Simulation summary

crystal & symmetry & case & functional & average volume per atom [Å^3/atom] & measured \\
\hline
B2 CuSc & Pm-3m & - & GGA-PBEsol & 16.4 & volume 17.26 Å³/atom (diffraction) \\
TiTaSiGe & Pmmm & biaxially strained by -1% in the (001) plane & PET-OMat-S (machine-learned potential) & 15.8 & - \\
Sn2Si2CGe3 & Amm2 & +1% axial strain in the [010] direction & DFT-LDA & 20.5 & - \\
ordered In0.375Ga0.5Al0.125S & P3m1 & - & PBE+D3(BJ) & 23.1 & - \\
L1₀-ordered AgAu & - & +1% axial strain in the [100] direction & r²SCAN & 17.4 & - \\
AuAl & R-3m & - & GGA-PBEsol & 16.6 & - \\
4H-Au & P63/mmc & -1.5% axial strain in the [0001] direction & GGA-PBEsol & 17.3 & unstrained Au (Fm-3m): volume 16.96 Å³/atom (diffraction) \\
TlTi5S8 & C2/m & biaxially strained by +1.2% in the (001) plane & PET-OMAD-S (machine-learned potential) & 18.0 & - \\
TiMoN2 & P63/mmc & - & GGA-PBE & 9.9 & - \\
NbW3S8 & Imm2 & biaxially strained by -2% in the (010) plane & rev-vdW-DF2 & 17.6 & - \\
rock-salt GeC & Fm-3m & - & GFN1-xTB (tight binding) & 10.6 & - \\
BaSnCl4 & R-3m & - & rev-vdW-DF2 & 29.9 & - \\
ordered Sr0.5Ca1.5ZnN2 & Amm2 & biaxially strained by +1.5% in the (001) plane & r²SCAN & 17.3 & - \\
Co2PdNi3 & P3m1 & biaxially strained by -4.5% in the (0001) plane & GGA-PBEsol & 10.5 & - \\
P4SeS5 & Cm & at 0.5 GPa & PBE+D3(BJ) & 18.7 & - \\
NaScTe2 & I4/mcm & at a pressure of 1 GPa & SevenNet-0 (machine-learned potential) & 29.7 & - \\